First-principles data

bare W(110), HfCl4 adsorbed on a full inhibitor layer of (dimethylamino)dimethyl(octyl)silane (bound by SiMe2(nOct)(NMe2) → SiC11H26N* + CH3*; 1.3 per nm²), 1.48 nm² cell by optB88-vdW//r²SCAN+rVV10 (remark: not checked against measurements; it binds more strongly between the inhibitors) -> energy change on adsorption of the intact molecule (negative if bound) -0.76 eV
originally bare rutile-type SnO₂(110) slab with 2.3 O nm⁻² removed and 2 Cl added in place of each, reaction O(surface) + 2 HCl(g) → 2 Cl(surface) + H2O(g), 1.29 nm² surface cell by rev-vdW-DF2//r²SCAN+rVV10 (remark: not checked against measurements; sensitive to the slab's thickness) -> average ΔE of reaction over the coverage range from zero to the present coverage -1.96 eV, average reaction energy from 1.6 per nm² to this coverage -1.86 eV
Si₀.₅Ge₀.₅(001) 2×1 surface under H coverage, reaction H* + H* → H2(g) (recombinative desorption) at the two atoms of one dimer (Si-H and Si-H), 2.46 nm² surface cell by rev-vdW-DF2//r²SCAN+rVV10 (remark: r2SCAN+rVV10 missed its lab check on barriers; one random arrangement of the alloy) -> barrier height 2.47 eV, ΔE‡_rev (adsorbed products) 0.66 eV
perovskite CaTiO3 with 7 Hf for Ti in 8 formula units, one quasi-random cell, stress-free, space group P-1, pseudocubic axes a ≤ b ≤ c, single domain at 0 K and fixed strain by GGA-PBEsol (remark: not checked against measurements; r2SCAN+rVV10 overestimates undoped CaTiO3's permittivity) -> a-axis large-signal dielectric constant κ for a ±1 MV/cm field swing 57.4, induced polarization along the a axis at E = 1 MV/cm 5.00 μC/cm², energy-storage density W at E = 1 MV/cm (E ∥ a) 2.46 J/cm³
H-terminated Si(110) (one H per top-layer Si atom), reaction Si-H* + SnCl4 → Si-Cl* + SnHCl3, 1.25 nm² supercell by rev-vdW-DF2//r²SCAN+rVV10 (remark: not checked against measurements) -> ΔE_r for forming the adsorbed products from the non-interacting reactants -0.48 eV, energy of the separated products relative to the separated reactants -0.22 eV, by-product desorption energy 0.25 eV
gas-phase reaction Ge(NMe2)(OiPr)3 → Ge(OiPr)3 + NMe2 by PBE0-D3(BJ) -> initial-state Ge-N bond length for the ligand that is lost 1.800 angstrom, cumulative Wiberg-Mayer bond order of the leaving ligand to the remaining fragment 0.86, relaxed force constant (1/compliance constant) of the scissile bond 354 N/m, net Bader charge on the leaving group in the reactant -0.51 e, electronic dissociation energy to unrelaxed fragments 326 kJ/mol
TaSi2 (P6222), interstitial Ru by optB86b-vdW on r²SCAN geometries (remark: not checked against measurements) -> heat of solution of Ru from bulk ruthenium 2.65 eV
phosphosilicate glass with one P to eight Si (modelled as Si32P4O74), reaction Si-O + H2O → Si-OH + H-O of one molecule with one Si-O bond, at one 1.62 Å bond picked as typical, with the attacked Si bonded to 4 O, and the leaving O to 2 Si at an angle of 148° to the bond by r²SCAN+rVV10 (remark: not checked against measurements; the glass is a bond-switching model) -> pre-reactive complex energy relative to the separated reactants (free molecule and empty glass) -0.27 eV
aqueous-phase Si–O bond scission by HF + H₃O⁺ in the SiO₂ model cluster Si(OSiH₃)₂F-OSiH₃, associative route in 1 M pre-associated etchant with 3 extra explicit solvent waters by ωB97M-V/C-PCM//B3LYP-D4 (remark: this method missed its lab check) -> Gibbs free energy of association of the separated reactants into the reactant complex at 25 °C 45.9 kJ/mol, Gibbs free energy of the first transition state (Si-F bond formation and H transfer) relative to the separated reactants at 25 °C 82.1 kJ/mol, G_rel of the 1st intermediate (adduct, T = 25 °C, referenced to separated reactants) 72.0 kJ/mol, free energy of the hydrogen-transfer transition state TS2 with respect to the isolated reactants at 25 °C 70.4 kJ/mol, ΔG of the second intermediate vs. separated reactants (adduct, 25 °C) 56.0 kJ/mol, product-complex free energy at 25 °C, referenced to the free reactants 28.8 kJ/mol
C_Se point defect in 1L Janus MoSSe (2H), free-standing by r²SCAN+rVV10 -> stable defect charge q (E_F = midgap) 0.00 e
clean Mo(110) surface, C atom (in C4H10Al; bonded to 2 H, C and Al) of reacted AlEt3 (split into C4H10Al (on Mo) and C2H5 (on Mo)), adsorbate coverage of 0.89 per nm² by r²SCAN+rVV10 (remark: other products may be lower) -> d(C–H) 1.10 angstrom, d_C-C 1.53 angstrom, d(C–Al) 1.98 angstrom, vertical position with respect to the top non-H surface atom prior to adsorption 3.9 angstrom
α-cristobalite SiO₂(101) slab with 4.9 single Si–OH groups per square nanometer of surface, reaction O-H* + SiMe3(NHSiMe3) → O-SiMe2(NHSiMe3)* + CH4 (first ligand exchange), 1.63 nm² supercell by HSE06-D3(BJ)//r²SCAN+rVV10 -> lowest unoccupied orbital energy of the slab on the vacuum scale after the step, once any gaseous product has left -1.08 eV
bare Pnma-NiSi(010) (shortest cell edge along b), surface Ni atom (bonded to 4 Si, and to C of the adsorbate; level with the adsorbate-free surface's top heavy atom) beside reacted acetic acid (split into C2H3O (on Ni and Si) and OH (on Si)), adsorbate coverage of 0.89 per nm² by r²SCAN ΔSCF on r²SCAN+rVV10 geometries (remark: its lab check passed, but had no case like this; the thin slab distorts; the surface is metastable, as it has a lower form; other products may be lower) -> ΔBE(Ni 2p3/2) vs. the substrate peak -0.78 eV, initial-state term of ΔE_B(Ni 2p3/2) relative to the substrate line -0.80 eV, final-state term of ΔE_B(Ni 2p3/2) relative to the substrate peak 0.02 eV
wurtzite CoO(0001) with 5.7 bridging OH per nm² (a model of cobalt's native oxide), inhibitor layer of acetic acid (bound by AcOH + OH* → C2H3O2* + H2O), 1.40 nm² cell, 0.7 molecules per nm² by r²SCAN+rVV10 -> HOMO level of the slab relative to vacuum -4.09 eV, E_LUMO of the slab relative to E_vac -3.15 eV
wurtzite GaN with Ca on 12.5% of the cation sites and Si on 12.5% of the cation sites, stress-free, one quasi-random Ga36Ca6Si6N48 cell, lowest unconstrained path found for polarization reversal in 48 formula units by HSE06 on r²SCAN+rVV10 geometries -> theoretical VBM–CBM gap (at the transition state) 2.65 eV
one Li atom on a free-standing trigonal-prismatic (1H) WSe₂ monolayer with two adjacent Se top-bottom pairs missing by HSE06+rVV10 on r²SCAN+rVV10 geometries (remark: the same calculation in r2SCAN+rVV10 missed its lab check) -> E_ads at the most favorable site, referenced to the isolated atom, positive for binding 2.77 eV, relative energy of the permeation transition state (reference: isolated atom) -1.51 eV, energy at the global minimum site vs. adatom on the pristine sheet -1.59 eV, energy of the penetration transition state referenced to the adatom on the pristine sheet -0.33 eV
layered hexagonal Al₀.₇₅Sc₀.₂₅N alloyed with B (4.17% of the cation sublattice), flat layers imposed, 0 GPa, Al₃₄Sc₁₂B₂N₄₈ quasirandom supercell, single configuration by r²SCAN+rVV10 (remark: not checked against measurements) -> a-axis lattice constant 3.349 angstrom, c-axis lattice parameter 4.316 angstrom
gaseous Ag(allyl), name: (allyl)silver by CCSD(T)//ωB97X-D3(BJ) (remark: not checked against measurements) -> IP_vert 7.71 eV, first adiabatic ionization energy 7.23 eV, vertical electron affinity EA_v 0.66 eV, electron affinity (adiabatic) 0.77 eV, anion vertical detachment energy 0.79 eV
Bi adatom on free-standing monolayer 2H-MoS₂ by r²SCAN+rVV10 (remark: not checked against measurements) -> binding energy of the free neutral atom to the sheet (positive if bound) 0.32 eV
MoO₃(C₂H₃NO₂)²⁻ (aq), distorted trigonal bipyramidal, singlet, ligand bound by 1 O on N and 1 carbonyl O; ligand, in any protonation state: acetohydroxamate by ωB97M-V/SMD//B3LYP-D4 with no outer waters -> Wiberg bond order from Mo to the ligand's O on N 0.58, Wiberg bond order from Mo to the ligand's carbonyl O 0.35, min. WBI(Mo=O) 1.42, highest WBI among the Mo–oxo bonds 1.44
orthorhombic Ti₃B₄ (Immm), r2SCAN-optimized geometry with lattice parameters a < b < c by r²SCAN + Boltzmann transport with a constant relaxation time (remark: this method missed its lab check on Hall coefficients for a constant mean free path; so anisotropic that a polycrystal's value can lie far from the mean) -> weak-field ordinary Hall coefficient at 295 K with the magnetic field along the a axis 0.844 ×10⁻¹⁰ m³/C, ordinary Hall coefficient R_0 at 295 K in a weak field parallel to b (negative for electron-like carriers) 0.484 ×10⁻¹⁰ m³/C, low-field ordinary Hall coefficient R_H at 295 K for B ∥ c 0.022 ×10⁻¹⁰ m³/C, low-field ordinary Hall constant at 295 K, averaged over field directions (positive if hole-like) 0.450 ×10⁻¹⁰ m³/C
low-density a-InGaZnO₄ (ρ = 4.75 g/cm³), O atom (bonded to 2 Ga and 1 Zn; 2.95 Å from the defect) at interstitial H (charge -1; as H on metal; nearest metals In at 1.8 Å, Ga at 3.0 Å, Ga at 3.0 Å, In at 3.0 Å and Zn at 3.1 Å) by r²SCAN (remark: such values missed their lab check; a learned potential made the glass; usually not the lowest form at this charge) -> NQCC C_Q for ¹⁷O 6.04 MHz, asymmetry parameter η of the electric field gradient tensor 0.76
orthorhombic Cu₄O₃ (Fddd) by RPBE//rev-vdW-DF2 (remark: open d shells are described poorly without a U; only collinear orders in a small cell were searched) -> net moment m per formula unit 0.00 Bohr magnetons, largest atomic magnetic moment 0.42 Bohr magnetons; vs expt.: Cu4O3 (I41/amd): ordered moment 0.46 μB (single crystal, for Cu, single-crystal neutron diffraction)
bare (001) surface of monoclinic HfO₂, Cl atom (in Cl3Ti; bonded to Ti, and to 2 Hf of the surface) of reacted TiCl4 (split into Cl3Ti (on Hf and O) and Cl (on Hf)), adsorbate coverage of 0.95 per nm² by r²SCAN on r²SCAN+rVV10 geometries (remark: the surface is metastable, as it has a lower form; other products may be lower) -> Cl Bader charge (ground state) -0.70 e, Bader charge of Cl with the core hole (hole charge included) 0.01 e, screening electrons gained by the adsorbate with the core hole (Bader count, which overstates charge transfer) 0.21